Calculated properties

CuSn2ZnO4 in P4mm, #99 was studied in r²SCAN+rVV10, where its volume per atom equals 14.1 Å3/atom.
CuAu-type In0.5Ga0.5P was studied in SCAN, where its volume per atom equals 22.8 Å3/atom.
Within r²SCAN, Ba2CuTeSe6 in I4/m, #87 is found to have a volume per atom of 28.7 Å3/atom.
TaNb2C3 in P-3m1 (-1.6% biaxial strain in the (0001) plane) was studied in PBE, where its volume per atom equals 11.0 Å3/atom.
ordered KGaS0.25Se1.75 in P3m1, #156 (at 2 GPa) was studied in rev-vdW-DF2, where its volume per atom equals 27.6 Å3/atom.
WSSe in P-6m2, #187 (P-6m2 order with 35% unlike pairs) was studied in PBE+D3(BJ), where its volume per atom equals 18.6 Å3/atom.
barium titanate (BaTiO3) in Amm2, #38 (-2.4% biaxial strain in the (001) plane) was studied in rigid-ion Morse (force field) (remark: doubtful), where its volume per atom equals 12.4 Å3/atom. When unstrained BaTiO3 (Amm2) is measured, the volume is 12.85 Å³/atom (diffraction).
Within SevenNet-0 (machine-learned potential), CsMnCl3 in R3m is found to have a volume per atom of 29.2 Å3/atom. As measured, it has a volume of 28.11 Å³/atom (diffraction).